Task: estimate the CAM-B3LYP result for monoclinic Ag2 C3 Cu1 N3 S3 (space group Cm).
Answer: calculated band gap 6.04 eV

Task: estimate the DD-r2SCANH result for rhombohedral ordered In₀.₅Ga₀.₅YN₂ (space group R3m) (+1.2% strain applied along the [11-20] axis).
Answer: calculated band gap 1.90 eV

Q: What does HSE06 give for tetragonal Cu1 Mg1 Zr1 (space group P4/nmm)?
A: The calculated band gap is 0.00 eV.

Q: What does HSE06 give for cubic Au1 Ga1 Mg1 Y1 (space group F-43m) (+2% strain applied along the [110] axis)?
A: The calculated band gap is 0.00 eV.

Q: What does GW (G0W0@r2SCAN) give for tetragonal selenium dioxide (space group P4₂/mbc) (sheared by +1.5% between the [110] and [001] axes)?
A: The calculated band gap is 5.59 eV.

Q: What does mTASK give for cubic Ga1 Mg1 Rh1 Ti1 (space group F-43m)?
A: The calculated band gap is 1.14 eV.

Task: estimate the M06-SX result for trigonal Pt2 S2 Te4 Zr1 (space group P3m1) (under an applied pressure of 1 GPa).
Answer: calculated band gap 0.00 eV

Task: estimate the HSE06+D3(BJ) result for trigonal S3 Se2 Sn3 Te1 (space group P3m1).
Answer: calculated band gap 0.00 eV

Task: estimate the LC-ωPBE result for cubic Cd1 Na1 P1 (space group F-43m) (constrained to the NaCdAs lattice).
Answer: calculated band gap 4.99 eV

Q: What does PBEsol+D3 give for AsPO4 (space group Cmcm)?
A: The calculated band gap is 3.75 eV.

Q: What does HSE06 give for rhombohedral Cu1 O1 S1 Sc1 (space group R-3m)?
A: The calculated band gap is 2.30 eV.

Q: What does HSE06 give for HfNb3P4 (space group Pm-3m)?
A: The calculated band gap is 0.00 eV.

Q: What does HSE06 give for orthorhombic cobalt digermanide (space group Cmce) (under biaxial strain of -0.75% in the (001) plane)?
A: The calculated band gap is 0.00 eV.
Measurements on unstrained CoGe2 (phase not stated) find a band gap of 0 eV (metallic, no gap).

Task: estimate the HSE06 result for trigonal Hf2 N2 Se1 (space group P-3m1).
Answer: calculated band gap 1.43 eV

Task: estimate the optPBE-vdW result for orthorhombic Mo1 V1 (space group Imma).
Answer: calculated band gap 0.00 eV

Task: estimate the B3LYP+SOC result for stannite-type Cu₂CdSiTe₄ (under biaxial strain of +0.5% in the (001) plane).
Answer: calculated band gap 1.12 eV

Q: What does HSE06 give for monoclinic Ba1 Cu2 Mg1 (space group C2/m)?
A: The calculated band gap is 0.00 eV.

Q: What does HSE06 give for ceria (CeO₂) (space group Fm-3m) (uniaxially strained by +1.5% along [001], zero transverse strain)?
A: The calculated band gap is 3.43 eV.
Experiment gives unstrained CeO2 (fluorite, Fm-3m) a band gap of 3.23 eV (diffuse reflectance).

Task: estimate the HSE03 result for orthorhombic Cu1 K1 Se1 (space group Cmcm).
Answer: calculated band gap 2.49 eV

Task: estimate the PBEsol result for triclinic Au1 Cd1 Cu1 Ge1 S3 Te1 (space group P1) (under an applied pressure of 2 GPa).
Answer: calculated band gap 0.35 eV

Q: What does BLYP give for monoclinic strontium phosphide (space group C2/m)?
A: The calculated band gap is 1.63 eV.

Task: estimate the PBEsol result for orthorhombic ordered Ba₀.₅Sr₀.₅LaPt₄ (space group Immm) (constrained to the BaSrLa₂Au₈ lattice).
Answer: calculated band gap 0.00 eV

Task: estimate the PBEsol+DMFT result for tetragonal Mg1 Mo2 Si2 (space group P4/mbm).
Answer: calculated band gap 0.00 eV

Q: What does HSE06+D3(BJ) give for trigonal S5 Te1 Zr3 (space group P3m1) (under an applied pressure of 3 GPa)?
A: The calculated band gap is 0.00 eV.

Task: estimate the PBEsol+DMFT result for CaNi2Cd (space group R-3m).
Answer: calculated band gap 0.00 eV

Q: What does r²SCAN give for La4SnGe3 (space group Cm) (-1% biaxial strain in the (010) plane)?
A: The calculated band gap is 0.00 eV.

Q: What does r²SCAN give for rhombohedral Cl6 Cs1 Na2 Rh1 (space group R-3) (under an applied pressure of 6 GPa)?
A: The calculated band gap is 2.29 eV.

Task: estimate the HISS+SOC result for monoclinic ordered Cs₀.₇₅Rb₁.₂₅Te (space group Pm).
Answer: calculated band gap 2.54 eV

Q: What does r2SCANh give for MgZn2In2O6 (space group R3m) (on the lattice of CdZn2In2O6)?
A: The calculated band gap is 1.94 eV.

Q: What does HSE06+D3 give for rhombohedral selenium (space group R-3) (under an applied pressure of 2 GPa)?
A: The calculated band gap is 2.02 eV.
As measured, Se (rhombohedral (Se6 rings), R-3) at ambient pressure has a band gap of 1.9 eV.

Task: estimate the HSE06 result for B1 aluminum nitride (under biaxial strain of -1.5% in the (111) plane).
Answer: calculated band gap 6.24 eV
When unstrained AlN (phase not stated) is measured, the band gap is 6.28 eV (5 K, direct, optical absorption).

Task: estimate the LDA result for tetragonal In1 S4 Te1 Tl1 (space group I-4).
Answer: calculated band gap 0.94 eV